Formula & Symmetry & Case & Theory & Remark & ω_max(Γ) [cm^-1] & experiment \\
\hline
AlCoRu & F-43m & - & SevenNet-l3i5 (machine-learned potential) & without LO-TO splitting & 342 & - \\
GeS₄Sn & - & 2D sheet & PET-OMAD-S (machine-learned potential) & without LO-TO splitting & 379 & - \\
lithium indium oxide & R-3m & +1.5% uniaxial deformation along [0001], cell otherwise fixed & PBE+D3(BJ) & without LO-TO splitting & 474 & - \\
NaLi2Bi3S6 & C2/m & +1.5% biaxial strain in the (010) plane & r²SCAN & without LO-TO splitting & 259 & - \\
TiNbW2Co8 & P3m1 & - & PET-OMat-S (machine-learned potential) & without LO-TO splitting & 379 & - \\
germanium monosulfide & - & 2D sheet, uniaxial Δa/a0 = +0.75%, with a the shortest lattice vector & SevenNet-0 (machine-learned potential) & without LO-TO splitting & 230 & - \\
GeSi3 & P-4m2 & -3% biaxial strain in the (001) plane & GGA-PBEsol & without LO-TO splitting & 501 & Si0.75Ge0.25 (diamond-type random alloy, Fd-3m): highest zone-centre phonon = 502 cm⁻¹ (film, 300 K, Raman scattering) \\
AlAsGa₂N₄ & P-42m & - & SevenNet-l3i5 (machine-learned potential) & without LO-TO splitting & 625 & - \\